Sn$_2$Rb$_6$O$_7$ (P2$_1$), (1 1 0)-oriented surface; r²SCAN; E$_{surf}$: 0.38 J/m²
Ag8SF6 (R-3); HSE; HSE06 Fermi surface complexity factor for electrons: 1; HSE06 conduction-band effective mass in the light-mass direction: 0.39 m0; largest principal electron effective mass (HSE06): 0.42 m0; minimum vertical separation between the two lowest conduction bands near the CBM (HSE06): 2.71 eV; assured n-type complexity factor calculated with the HSE06 hybrid functional: 1; assured electron DOS mass m$_{de}$ calculated with the HSE06 hybrid functional: 0.40 m0
Cd$_3$Ag (I4/mmm); r²SCAN; V/N: 19.9 Å^3/atom
LuLa$_3$SrSi$_3$O$_{13}$ (P2$_1$), (0 0 1)-oriented surface; r²SCAN; E$_{surf}$: 1.26 J/m²
Rb$_2$Ni$_2$S$_3$O$_{12}$ langbeinite, temperature: 300; Boltzmann equation in r2SCAN+U (remark: without scattering by spins); r2SCAN+U BTE lattice thermal conductivity κ$_{lat}$ at 300 K, averaged over x, y and z: 1.26 W/mK; lowest directional κ$_L$ at 300 K (r2SCAN+U, phonon BTE): 1.26 W/mK
Ta2H3 (Fdd2); r²SCAN; V/N: 8.6 Å^3/atom
W5B4C3 (R3m); r²SCAN; V/N: 9.8 Å^3/atom
Y3AlPo6 (Cmc21); HSE; computed min. direct gap: 1.40 eV
AlGaSb$_2$ (P-4m2); HSEsol; magnetic moment: 0.00 Bohr magnetons per atom
TaBaO$_2$N (Pmc2$_1$); r2SCANh; static dielectric constant: 31.8; vs experimental value: TaBaO2N (alloy, Pm-3m): static permittivity = 220 (film, low-frequency dielectric measurement)
WScB$_4$ (Cmmm), (2 2 1)-oriented surface; r²SCAN; E$_{surf}$: 2.34 J/m²
HfScN$_2$ (P6$_3$/mmc); r²SCAN; ρ: 9.12 g cm⁻³; E$_{hull}$ (compound itself excluded from the hull): 78 meV per atom; cohesion energy: 7.03 eV atom⁻¹; total density of states (TDOS) at E$_F$: 0.33 per eV per atom
Sc$_4$Si$_7$ (P-6m2); GGA-PBEsol; heat of formation: -0.67 eV atom⁻¹
ZnAg$_2$I$_4$ (I-4), (1 0 2)-oriented surface; r²SCAN; E$_{surf}$: 0.16 J/m²
GaBeCdCuTe$_4$ (I-4); HSE; computed min. direct gap: 1.91 eV
SbAsSe$_3$ (P2$_1$/c); r2SCAN+rVV10; magnetic moment: 0.00 Bohr magnetons per atom